rock-salt PbS: calculated and measured properties

C12. Calculations give 16.53 GPa with revPBE, 13.17 GPa with PET-OMat-S (machine-learned potential), 16.81 GPa with DFT (PBE), 21.48 GPa with SevenNet-l3i5 (machine-learned potential), 18.7 GPa with PBE0, 18 GPa with HSE06 hybrid DFT, 17.1 GPa with rVV10, 16.54 GPa with RPBE, 15.8 GPa with AM05, 18.52 GPa with MACE-MPA-0 (machine-learned potential), 14.9 GPa with rev-vdW-DF2, 14.2 GPa with PBE+D3, 15.98 GPa with DFT-LDA and 15.88 GPa with DFT (PBEsol). In the lab it is 29.8 GPa (cubic) and 28.9 GPa (galena, 298 K).

Grüneisen parameter at 300 K. Calculations give 2.019 with DFT-LDA, 2.56 with r2SCAN+rVV10, 2.302 with DFT (PBEsol) and 2.29 with PET-OMAD-S (machine-learned potential). Experiment gives 2 (NaCl type), 1.94 (298 K, from measured expansion, compressibility, heat capacity) and 1.9 (polycrystal, 340 K, approximate value).

Transverse speed of sound. Calculations give 2.069 km/s with DFT (PBEsol), 2.01 km/s with BLYP, 2.04 km/s with revPBE+D3, 2.097 km/s with HSE06 hybrid DFT, 2.032 km/s with DFT (PBE), 2.06 km/s with PBE+D3, 2.091 km/s with DFT-LDA, 1.927 km/s with PET-MAD-S 1.6 (machine-learned potential), 2.012 km/s with GAM, 2.01 km/s with vdW-DF2, 1.764 km/s with SevenNet-0 (machine-learned potential), 2.082 km/s with r2SCAN meta-GGA, 2.06 km/s with LAK and 2.058 km/s with WC. In the lab it is 2.049 km/s (295 K, Voigt-Reuss-Hill average of measured elastic constants), 1910 m/s, or 1.91 km/s (NaCl type) and 2.05 km/s (from the shear modulus and density).